formula; space group; case; theory; remark; result; experiment
CaMoO4; Cmcm; -; MN12-SX; -; calculated E_g (direct) 5.507 eV; CaMoO4 (I41/a): band gap 3.87 eV (powder, optical band gap)
LaRh2Zn2B; P4/mmm; -; HSE12s; -; calculated energy band gap 0.00 eV; -
In7NAs6; R3m; lattice fixed to that of In7NP6; r2SCAN meta-GGA; -; calculated energy band gap 0.00 eV; -
VAuGa; P-62m; on the lattice of VIrGa; GGA-PBEsol; -; magnetic moment 0.37 μ_B/atom; -
NaIn2GaF6; Fm-3m; -; optB88-vdW; -; CBM effective mass 0.50 m_e; -
V3Al; Pm-3n; [110] axis strained by +1.5%, remaining dimensions unchanged; DFT-LDA; -; magnetic moment 0.00 μ_B/atom; -
Pd2P4S11O; P2; -; MACE-MPA-0 (machine-learned potential); doubtful: the cell and its end members may not have kept one structure; ΔH_mix relative to PdP2O6 (Pmna) and PdP2S6 (Pmna) 17.4 meV/atom; -
wurtzite SiGe; P6_3mc; -; DFT-LDA; -; volume per atom 20.6 A^3/atom; -
GeClI; Pnma; -; r2SCAN+rVV10; -; calculated E_g (direct) 2.774 eV; -
PtCuGa2; I-4m2; -; PET-OMat-S (machine-learned potential); -; "elastic modulus C44 31.32 GPa; ν_VRH 0.405; longitudinal wave speed c_L in a polycrystal 3.807 km s⁻¹; polycrystalline transverse sound velocity 1.520 km s⁻¹; θ_D from elastic constants 209.9 K"; -
stannite Cu2ZnGeS4; I-42m; -; r2SCAN meta-GGA; -; "lowest optical phonon frequency at Γ (imaginary shown as negative) 82.55 1/cm; direction-averaged lattice contribution to the thermal conductivity at 300 K 9.402 W m-1 K-1; phonon thermal conductivity κ_ph in the plane normal to c at 300 K 9.732 W m-1 K-1; c-axis lattice thermal conductivity at 300 K 8.743 W m-1 K-1; average lattice thermal conductivity of the isotopically pure crystal at 300 K 9.516 W m-1 K-1"; -
SnPtS2Se2; P-3m1; (0001) in-plane biaxial strain of -2%; r2SCAN+D3(BJ); -; volume per atom 22.2 A^3/atom; -
Ag4SiGeSe6; Cm; -; r2SCAN meta-GGA; -; "lattice parameter a 7.405 Å; unit-cell parameter b 12.20 Å; c 7.406 Å; theoretical density 5.518 g/cm^3; average nearest-neighbor distance ⟨d_NN⟩ 2.415 Å; cell angle beta (conventional cell) 115.2 °"; -
SrCuNiZn2; Cmcm; -; GGA-PBEsol; -; "electronic DOS in a window of about ±0.2 eV centered on the Fermi energy 0.509 states/eV per atom; modulus of rigidity (Hill average) 24.00 GPa; Young's modulus E in the Hill approximation 64.95 GPa; ν_VRH 0.353; longitudinal wave speed c_L in a polycrystal 4.052 km s⁻¹; polycrystalline transverse sound velocity 1.931 km s⁻¹"; -
Ir2CoCuAl4; C222; -; GGA-PBEsol; -; magnetic moment 0.15 μ_B/atom; -
Mg2ZnCdS4; I-4; -; r2SCAN meta-GGA; -; "theoretical density 3.273 g/cm^3; average nearest-neighbor distance ⟨d_NN⟩ 2.399 Å; lattice parameter a 5.641 Å; c 11.31 Å; average nearest-neighbor distance at the 4-coordinate S site 2.446 Å"; -
HfTaGa; P4/nmm; -; optB88-vdW; doubtful; electronic DOS in a window of about ±0.4 eV centered on the Fermi energy 0.713 states/eV per atom; -
Ga2O3; R3m; (0001) in-plane biaxial strain of -1.5%; HSE06 hybrid DFT; -; calculated E_g (direct) 3.985 eV; unstrained Ga2O3 (β, C2/m): smallest direct gap 4.9 eV (ARPES)
rhombohedral Al4C3; R-3m; (11-20) in-plane biaxial strain of -0.75%; HSE06 hybrid DFT; -; calculated E_g (direct) 2.903 eV; -
MgAgGaS3; Cm; -; GGA-PBEsol; -; volume per atom 21.5 A^3/atom; -
GaAl3N3P; Amm2; external pressure of 5 GPa; HSE06 hybrid DFT; -; calculated E_g (direct) 0.372 eV; -
Sb2Se2Te; R3m; uniaxial [1-100] strain of +2.4%; rVV10; -; "strain energy 3.016 meV/atom; σ (uniaxial, tension positive) 1.347 GPa"; -
Ga4CO4; I-4; -; r2SCAN+D3(BJ)-ATM; doubtful: it includes the strain energy of another functional's geometry; formation energy from the elements -1.50 eV atom⁻¹; -
LiMgTeI; R3m; -; GGA-PBEsol; -; incompressibility 24 GPa; -